DFT results

crystal & symmetry & case & theory & remark & result & measured \\
\hline
Ga$_2$AlP$_3$ & #156 & -1.2% [1$\bar{1}$00] uniaxial strain & r2SCAN meta-GGA & - & calculated minimum direct band gap 2.393 eV & - \\
AlBNP & P3m1 & -3% biaxial strain in the (0001) plane, other dimensions held & DFT (PBE) & - & calculated minimum direct band gap 1.378 eV & - \\
CrB-type strontium monosilicide & - & - & r2SCAN meta-GGA & - & mass density 3.469 g/cc; average nearest-neighbor distance ⟨d$_{NN}$⟩ 2.875 Å; lattice parameter a 4.829 Å; lattice parameter b 11.32 Å; c-axis length 4.054 Å; mean distance between the silicon site and the 9 closest atoms 3.117 Å & density = 3.39 g/cm³ (CrB type (CaSi isotype), single crystal), a = 4.826, b = 11.337, c = 4.052 Å (on the paper's own axes) \\
Ta3Ti & Cmmm & - & r2SCAN meta-GGA & - & cell volume per atom 18 Å3/atom & - \\
lanthanum scandium oxide & #10 & - & DFT (PBEsol) & - & cell volume per atom 14 Å3/atom & LaScO3 (Pnma): volume = 13.31 Å³/atom (diffraction) \\
α-PbO & P4/nmm & -0.5% biaxial strain in the (001) plane & r²SCAN+D3(BJ) & - & cell volume per atom 20 Å3/atom & unstrained PbO (P4/nmm): volume = 19.64 Å³/atom (diffraction) \\
Sn$_2$InTaO$_6$ & #123 & - & MACE-MPA-0 (machine-learned potential) & - & cell volume per atom 14 Å3/atom & - \\
D03 Fe$_3$Ga & - & - & DFT (PBEsol) & - & magnetic moment per atom 1.5 Bohr magnetons per atom & - \\
AlGa$_3$N$_4$ & #6 & - & RPBE & - & cell volume per atom 12 Å3/atom & - \\
Ge$_2$SiC & #160 & - & r²SCAN+rVV10 & - & cell volume per atom 20 Å3/atom & - \\
Al$_2$AsSb & #156 & - & DFT (PBEsol) & - & C$_{13}$ 30.91 GPa; C$_{33}$ 127.7 GPa; C$_{44}$ 25.77 GPa; Hill-averaged Poisson ratio 0.276; Vickers hardness predicted by an empirical model 4.851 GPa; longitudinal sound velocity v$_l$ (polycrystalline) 5.082 km/s & - \\
ZrPtSSe$_3$ & #156 & - & rev-vdW-DF2 & doubtful: the gap is so narrow that the bands may be crossed or inverted & calculated minimum direct band gap 0.681 eV & - \\
Sr$_2$ZrTiO$_6$ & #25 & with the lattice vectors of Ba$_2$ZrTiO$_6$ & HSE06 hybrid DFT & - & calculated minimum direct band gap 4.295 eV & - \\
SnSb$_2$S$_2$Te$_2$ & #160 & biaxially strained by -2.4% in the (0001) plane & rev-vdW-DF2 & - & lattice parameter a 4.061 Å; c-axis length 40.30 Å; mass density 5.900 g/cc; average nearest-neighbor distance ⟨d$_{NN}$⟩ 2.847 Å; distance from sulfur to the closest atom in its first coordination shell 2.711 Å; distance from sulfur to the furthest atom in its first coordination sphere 3.141 Å & - \\
BaSrZr2O6 & Amm2 & - & DFT (PBE) & - & calculated minimum direct band gap 3.606 eV & - \\
SnMoTe4 & P2/m & - & optB88-vdW & - & D(E) averaged from about 0.2 eV below to about 0.2 eV above E$_F$ 0.672 states/eV per atom & - \\